Computed values

crystal & symmetry & theory & remark & result & experiment \\
\hline
alpha-zirconium monosilicide & - & r²SCAN-L & - & computed E_gap 0.00 eV & band gap = 0 eV (B27, metallic, no gap) \\
HfCuGeSi & P4/nmm & DFT-HSE06 & doubtful: it includes the strain energy of another functional's geometry & heat of formation -0.46 eV/atom & - \\
germanium diiodide & P6_3mc & DFT-HSE06 & - & computed direct band gap 2.625 eV; reciprocal of the direction-averaged inverse hole effective mass 1.308 mₑ & GeI2 (P-3m1): band gap = 2.59 eV (optical measurement) \\
Ga6BN2As5 & Cm & PET-OMat-S (machine-learned potential) & - & Hill-averaged shear modulus G_H 43.51 GPa; Young's modulus (Voigt–Reuss–Hill average) 108.6 GPa; Voigt-Reuss-Hill Poisson ratio ν_VRH 0.248; polycrystalline longitudinal elastic wave velocity v_l 4.929 km s⁻¹; isotropic aggregate V_S 2.853 km s⁻¹; elastic-constant Debye temperature T_D 356.7 K & - \\